Computed values

ordered MoS1.5Te0.25Se0.25 [Cm] by r2SCAN+D3(BJ) -> cell length a 25.97 Å, lattice parameter b 3.227 Å, unit-cell edge length c 5.582 Å
ordered KI0.25Cl0.75 [Pm-3m] by r²SCAN -> cell length a 6.552 Å
TaSi5C6 [P3m1] by GGA-PBEsol -> cell length a 3.118 Å, unit-cell edge length c 15.63 Å
zinc-blende InP by GGA-PBEsol -> cell length a 5.878 Å [observed: a = 5.869 Å (zincblende, table headed low temperature)]
LaRu3B2 [P6/mmm] by GGA-PBE -> cell length a 5.600 Å, unit-cell edge length c 3.030 Å [observed: a = 5.605, c = 3.006 Å (diffraction)]
ordered Hf0.5Zr0.25Ti0.25N [I4/mmm] by GGA-PBEsol -> cell length a 4.452 Å, unit-cell edge length c 8.892 Å
WSSe [P-3m1], N at the S position (N_S), (0001) biaxial strain ε∥ = +1.5% (ordered-cell indexing), 1 of 8 sublattice sites by PBE+D3(BJ) -> cell length a 3.264 Å, unit-cell edge length c 12.35 Å, average bond length at the dopant site (3 nearest neighbors) 2.019 Å, relative change in mean atomic volume -0.440 %
Au2CuSn3 [P-3m1] by GGA-PBEsol -> cell length a 4.265 Å, unit-cell edge length c 16.03 Å
TaSe2 [P63/mmc], Cl at the Se position (Cl_Se), site fraction 1/16 by PBE+D3(BJ) -> cell length a 3.411 Å, unit-cell edge length c 12.70 Å, average bond length at the dopant site (3 nearest neighbors) 2.590 Å, relative change in mean atomic volume -0.455 %
InAl5N6 [P3m1], C at the N position (C_N) (site 4 of 6), site fraction 1/24 by r²SCAN -> cell length a 3.172 Å, unit-cell edge length c 15.53 Å, average bond length at the dopant site (4 nearest neighbors) 1.952 Å, relative change in mean atomic volume 0.673 %
ordered Zr0.5Ti0.5N [C2/m] by GGA-PBEsol -> cell length a 5.382 Å, lattice parameter b 9.342 Å, unit-cell edge length c 5.368 Å, theoretical density 6.532 g cm⁻³, average nearest-neighbour interatomic distance 2.145 Å, conventional unit-cell parameter β 109.2 °
wurtzite ZnO [P63mc], N at the O position (N_O), 5.56% N substitution by GGA-PBEsol -> cell length a 3.231 Å, unit-cell edge length c 5.241 Å, average bond length at the dopant site (4 nearest neighbors) 1.927 Å, relative change in mean atomic volume -0.125 %